Task: estimate the r2SCAN meta-GGA result for Sr$_2$STe (space group P4/mmm) (remark: without LO-TO splitting).
Answer: ω$_{max}$(Γ) 170 cm-1

Q: What does GGA-PBEsol give for Ag$_3$NbS$_2$TeSe (space group Cm) (ε$_{biax}$ = -1% in the (001) plane) (remark: without LO-TO splitting)?
A: The ω$_{max}$(Γ) is 387 cm-1.

Task: estimate the GGA-PBEsol result for Y6P3TeS2 (space group C2/m) (+3.38% shear strain between [100] and [010]) (remark: without LO-TO splitting).
Answer: ω$_{max}$(Γ) 351 cm-1

Task: estimate the HSE06 hybrid DFT result for AgAlS2 (space group P3m1) (remark: without LO-TO splitting).
Answer: ω$_{max}$(Γ) 448 cm-1

Q: What does GGA-PBEsol give for CaCd2ZnSe4 (space group R3m) (at 1 GPa) (remark: without LO-TO splitting)?
A: The ω$_{max}$(Γ) is 261 cm-1.

Q: What does r2SCAN meta-GGA give for Mg$_2$Hg$_2$Se$_3$Te (space group P3m1) (remark: without LO-TO splitting)?
A: The ω$_{max}$(Γ) is 308 cm-1.

Task: estimate the PET-MAD-S 1.6 (machine-learned potential) result for SrHgSn (space group P63mc) (-1% uniaxial strain along [0001]) (remark: without LO-TO splitting).
Answer: ω$_{max}$(Γ) 136 cm-1

Task: estimate the r2SCAN meta-GGA result for CaZrN$_2$ (space group R$\bar{3}$m) (12 GPa) (remark: without LO-TO splitting).
Answer: ω$_{max}$(Γ) 655 cm-1

Task: estimate the GGA-PBEsol result for MoRu2Ni (space group P-6m2) (remark: without LO-TO splitting).
Answer: ω$_{max}$(Γ) 249 cm-1

Q: What does r2SCAN meta-GGA give for Ca$_2$LaTaO$_6$ (space group R$\bar{3}$) (ε$_{biax}$ = +0.8% in the (0001) plane) (remark: without LO-TO splitting)?
A: The ω$_{max}$(Γ) is 755 cm-1.

Q: What does PET-OMat-S (machine-learned potential) give for TiPtCu$_2$ (space group P4/mmm) (remark: without LO-TO splitting)?
A: The ω$_{max}$(Γ) is 216 cm-1.

Q: What does MACE-MPA-0 (machine-learned potential) give for Hf$_2$Sn$_2$O (space group P4/mmm) (remark: without LO-TO splitting)?
A: The ω$_{max}$(Γ) is 440 cm-1.

Q: What does PET-OMat-S (machine-learned potential) give for Fe$_2$CoPt$_3$ (space group P2/m) (remark: without LO-TO splitting)?
A: The ω$_{max}$(Γ) is 235 cm-1.

Q: What does GGA-PBEsol give for Li$_2$MoOF$_5$ (space group Cm) (remark: without LO-TO splitting)?
A: The ω$_{max}$(Γ) is 961 cm-1.

Q: What does r2SCAN meta-GGA give for TiMnCoSn (space group F-43m) (+3% biaxial strain in the (001) plane) (remark: without LO-TO splitting)?
A: The ω$_{max}$(Γ) is 274 cm-1.

Task: estimate the GGA-PBEsol result for Ag$_2$HgSiS$_2$Se$_2$ (space group C2) (remark: without LO-TO splitting).
Answer: ω$_{max}$(Γ) 490 cm-1

Task: estimate the r2SCAN meta-GGA result for LaNiAl$_4$Ge$_2$ (space group R$\bar{3}$m) (ε$_{biax}$ = -1% in the (0001) plane) (remark: without LO-TO splitting).
Answer: ω$_{max}$(Γ) 336 cm-1

Q: What does HSE06+D3(BJ) give for LaBr$_2$ (space group R3m) (ε$_{biax}$ = +2.4% in the (0001) plane) (remark: without LO-TO splitting)?
A: The ω$_{max}$(Γ) is 183 cm-1.

Q: What does GFN1-xTB (tight binding) give for In$_2$Ga$_5$AlAs$_8$ (space group P3m1) (remark: without LO-TO splitting)?
A: The ω$_{max}$(Γ) is 327 cm-1.

Q: What does GFN1-xTB (tight binding) give for ω-Ti (remark: without LO-TO splitting)?
A: The ω$_{max}$(Γ) is 281 cm-1.

Q: What does PET-OMat-S (machine-learned potential) give for zinc-blende CdTe (space group F-43m) (+1.5% shear strain between [001] and [110]) (remark: without LO-TO splitting)?
A: The ω$_{max}$(Γ) is 130 cm-1.
Measurements on unstrained CdTe (F-43m) find a highest zone-centre phonon of 141 cm⁻¹ (Raman scattering).

Task: estimate the r²SCAN+D4 result for CaZnSi$_2$N$_4$ (space group I$\bar{4}$) (remark: without LO-TO splitting).
Answer: ω$_{max}$(Γ) 918 cm-1

Q: What does PET-OMat-S (machine-learned potential) give for WRuCu$_2$ (space group Amm2) (remark: without LO-TO splitting)?
A: The ω$_{max}$(Γ) is 251 cm-1.

Q: What does r2SCAN meta-GGA give for CdSb$_2$ (space group I4$_1$22) (ε$_{biax}$ = -1.5% in the (110) plane) (remark: without LO-TO splitting)?
A: The ω$_{max}$(Γ) is 180 cm-1.